DFT results

hybrid DFT (HSE06) predicts that Bi_Pb (site 2 of 2) in PbO (plumbous oxide) [#19] (1/16 substitution) has a calculated largest eigenvalue gap in the neighborhood of the Fermi level of 2.629 eV and a calculated energy separation between the highest filled and lowest empty states of 0.000 eV. Experimentally, undoped PbO (tetragonal alpha-PbO, P4/nmm) has a band gap of 1.9 eV (optical measurement). DD-PBE0 gives neutral V_Ga (site 2 of 2) in LiAgGa₂S₄ [#82] (32-atom simulation cell) (remark: doubtful: the run may have ended in a false, metastable or unconverged electronic or spin state) a calculated largest eigenvalue gap in the neighborhood of the Fermi level of 2.548 eV, a calculated energy separation between the highest filled and lowest empty states of 0.000 eV, a total magnetic moment per cell of 0.488 μ_B and a maximum local spin moment of 0.051 μ_B. hybrid DFT (HSE06) gives Mg_Cu in SrLaCuTe₃ [#63] (1/6 substitution) a calculated largest eigenvalue gap in the neighborhood of the Fermi level of 1.362 eV and a calculated energy separation between the highest filled and lowest empty states of 0.000 eV. BEEF-vdW gives Cu_Si in zinc orthosilicate-II (1/4 substitution) a calculated largest eigenvalue gap in the neighborhood of the Fermi level of 1.998 eV and a calculated energy separation between the highest filled and lowest empty states of 0.266 eV. Experiment gives undoped Zn2SiO4 (willemite, R-3) a band gap of 5.4 eV. r2SCAN+D4 gives P_S (next to 1 Ba and 5 Sr) in BaSr₃S₄ [#65] (1/16 substitution) a calculated largest eigenvalue gap in the neighborhood of the Fermi level of 1.419 eV and a calculated energy separation between the highest filled and lowest empty states of 0.653 eV. HISS predicts that BeHg₃S₄ [#8] has a calculated largest eigenvalue gap in the neighborhood of the Fermi level of 1.526 eV and a calculated energy separation between the highest filled and lowest empty states of 1.526 eV. DD-RSH-CAM gives neutral V_Ba (site 1 of 2) in Ba₃Ti₂PbO₉ [#38] (30-atom simulation cell) (remark: doubtful: the moment doesn't fit the electron count, so bands are partly filled on this k-mesh) a calculated largest eigenvalue gap in the neighborhood of the Fermi level of 0.828 eV, a calculated energy separation between the highest filled and lowest empty states of 0.000 eV, a total magnetic moment per cell of 1.5 μ_B and a maximum local spin moment of 0.631 μ_B. evGW@r2SCAN predicts that SiO₂ (silicon(IV) oxide) [#1] has a calculated largest eigenvalue gap in the neighborhood of the Fermi level of 10.05 eV and a calculated energy separation between the highest filled and lowest empty states of 10.05 eV. As measured, SiO2 (quartz, P3121) has a band gap of 9.0 eV (approximate). mBJ gives WZ gallium monoarsenide a calculated largest eigenvalue gap in the neighborhood of the Fermi level of 1.507 eV and a calculated energy separation between the highest filled and lowest empty states of 1.507 eV. As measured, GaAs (F-43m) has a band gap of 1.42 eV (300 K). evGW0@r2SCAN predicts that LiNbO3-type ZnSnO3 [R3c] has a calculated largest eigenvalue gap in the neighborhood of the Fermi level of 3.340 eV and a calculated energy separation between the highest filled and lowest empty states of 3.340 eV. In the lab, it shows a band gap of 3.4 eV. optB88-vdW predicts that neutral V_Cl in AlSCl [#11] (48-atom simulation cell) (remark: doubtful) has a calculated largest eigenvalue gap in the neighborhood of the Fermi level of 1.816 eV. HSE06+D3(BJ) gives neutral V_Se (site 5 of 5) in In₈TeS₂Se₅ [#156] (48-atom simulation cell) a calculated largest eigenvalue gap in the neighborhood of the Fermi level of 0.897 eV and a calculated energy separation between the highest filled and lowest empty states of 0.897 eV.